Computed values

rutile-type zirconium dioxide, under biaxial strain of -0.75% in the (001) plane by PET-OMat-S+D3(BJ) (machine-learned potential) → atomic volume 12.8 A^3/atom; vs lab value: unstrained ZrO2 (P21/c): volume = 11.70 Å³/atom (diffraction)
BC₂P (Pmm2) by MS2 → mh* (harmonic average over directions) 0.260 mₑ
HfGeO4 (Cmmm), +1.8% shear strain between [001] and [100] by r2SCAN meta-GGA → calculated minimum direct band gap 2.259 eV
Co2Ni2Ru (R-3m) by PET-OMat-S (machine-learned potential) (remark: not the ground state) → ΔEf 0.11 eV/atom
NbO₆SnSr₂ (P4/mmm) by r2SCAN meta-GGA → D(E) averaged from about 0.2 eV below to about 0.2 eV above EF 0.356 states/eV per atom
BaSnF4 (P4/nmm) by PBE+D3(BJ) → calculated bandgap energy 3.51 eV
KFeSSe (Cc) by MACE-MPA-0 (machine-learned potential) (remark: not the ground state; without LO-TO splitting) → top zone-centre optical mode 373 cm^-1
Bi₂MgO₆Sn (R3) by AM05 (remark: doubtful) → mh* (harmonic average over directions) 2.411 mₑ
AgCl₅Cu₄ (Immm) by GGA-PBE → atomic volume 18.4 A^3/atom
NiPd₂Si₆ (I4/mmm) by PET-OMat-S (machine-learned potential) → C11 159.4 GPa, C12 103.0 GPa, C13 119.5 GPa, C33 146.3 GPa, C44 -2.78 GPa
ordered CoGe₀.₅Si₀.₅ (P2₁/m) by PET-OMat-S (machine-learned potential) → atomic volume 12.5 A^3/atom
CaInLaO₄ (I4mm) by HSE06@PBE → calculated bandgap energy 4.29 eV